1. tetragonal FeTe, neutral point defect V_Fe, 32-atom simulation cell: rVV10 (remark: doubtful) net spin moment of the cell 27.71 μB
2. cubic Si₃C₅ (space group P-43m, #215), point defect Al_C (next to 1 C), 1 in every 40 substituted: DFT-r2SCAN largest spin moment on one atom 0.036 μB
3. orthorhombic TiVO₄ (space group Cmmm, #65): DFT-PBE formation energy -2.67 eV/atom
4. rhombohedral Ag₃AsS₃ (space group R3c, #161), point defect P_As, 1 in every 4 substituted: DFT-PBE (remark: doubtful: it includes the strain energy of another functional's geometry) substitution energy 0.02 eV
5. triclinic Li₂Sb₂SeS₃ (space group P1, #1): DFT-PBEsol density 4.357 g/cm³, mean distance to the nearest neighbour 2.597 Å, lattice constant a 5.423 Å, lattice constant b 5.506 Å, lattice constant c 6.720 Å, mean distance from S to its 6 nearest neighbours 2.736 Å
6. trigonal Cd₂SeTe (space group P3m1, #156): DFT-PBEsol formation energy -0.45 eV/atom
7. (11-20) rhombohedral InAlPAs surface (space group R3m, #160), film thickness 4.1 Å: DFT-PBEsol computed band gap 1.85 eV
8. orthorhombic TiNiGe (space group Pnma, #62): DFT-PBEsol formation energy -0.75 eV/atom
9. Sr2H3I (space group P-3m1), S substituting for I, 1 in 4: DFT-PBE (remark: doubtful: the moment doesn't fit the electron count, so bands are partly filled on this k-mesh) net spin moment of the cell 0.554 μB, largest spin moment on one atom 0.038 μB
10. (010) orthorhombic Pb₂SeTe surface (space group Pmc2₁, #26), film thickness 7.5 Å: DFT-PBEsol computed smallest direct gap 1.278 eV [experimental value: bulk PbSe0.5Te0.5 (alloy, Fm-3m): band gap 0.3 eV (300 K, optical gap)]
11. monoclinic InSbSe₃ (space group C2/m, #12), 2D form, layer count 2: r²SCAN+D3(BJ) work function 5.49 eV
12. beta-TaNO (space group P21/c), (010) surface, 7.5 Å film: HSE06@PBE computed band gap 1.72 eV [experimental value: bulk TaNO (P21/c): band gap 2.4 eV (powder, metal-loaded photocatalyst)]